Within PET-OMAD-S+D3(BJ) (machine-learned potential), Cu4Mg2SiGeSe7S in Pm is found to have a bulk modulus K of 71 GPa. The (10-10) face of La6In2Al in P-62m (14.6 Å thick layer) was studied in HSE12s (remark: doubtful: it includes the strain energy of another functional's geometry), where its specific surface energy equals 0.8 J/m². Experimentally, LaRu2Ge2 (I4/mmm) has a = 4.314, c = 10.129 Å (polycrystal, X-ray diffraction). LaRu2Ge2 in I4/mmm was studied in r2SCAN, where its lattice parameter a equals 4.308 Å, its c-axis length equals 10.14 Å, its density equals 8.582 g/cm³, its mean nearest-neighbor separation equals 2.615 Å and its shortest interatomic distance equals 2.438 Å. A neutral C-site vacancy in Sc2Mn2CSi2 in I4/mmm (vs. pure elements, 35 atoms/cell) was studied in r²SCAN+rVV10 (remark: doubtful: it includes the strain energy of another functional's geometry), where its E_form equals -0.7 eV. Bi substituting for Te in Ag2CdSiSe2Te2 in Fmm2 (1 in 8) was studied in r2SCAN, where its substitution energy equals 1.4 eV. Within HSEsol, NiCuTe in F-43m is found to have a density of states N(E) averaged over approximately EF ± 0.4 eV of 0.394 states/eV per atom. Within HSE06, a neutral In-on-Sb antisite defect in Ti4InSbN2 in P-6m2 (vs. pure elements, 32 atoms/cell) (remark: doubtful: it includes the strain energy of another functional's geometry) is found to have an E_form of 0.1 eV. Within r²SCAN+rVV10, PtNi5 in P4/mmm is found to have a mean atomic volume of 11 A^3/atom. Within r2SCAN, Pt3Ni in Pmmm is found to have a mean atomic volume of 14 A^3/atom. When NiTiO3 (R-3) is measured, the ordered moment is 2.2 μB (trigonal, for Ni, 4.2 K). ilmenite nickel(II) titanate was studied in HSE06 (remark: not the ground state), where its calculated maximum gap around the Fermi energy equals 3.757 eV, its calculated highest occupied to lowest unoccupied eigenvalue gap equals 3.757 eV and its maximum site-projected spin moment equals 1.721 μ_B. Within LDA, In replacing Cu in CuBS2 in I-42d (substituted fraction x = 1/10) (remark: doubtful: it includes the strain energy of another functional's geometry) is found to have a substitution energy of 3.5 eV. Measurements on undoped CuGaO2 (R-3m) find a band gap of 2.55 eV (powder, optical absorption). Na replacing Ga in delafossite copper gallium oxide in R-3m (25% Na doping) was studied in r²SCAN+SOC, where its calculated maximum gap around the Fermi energy equals 1.628 eV and its calculated highest occupied to lowest unoccupied eigenvalue gap equals 0.000 eV.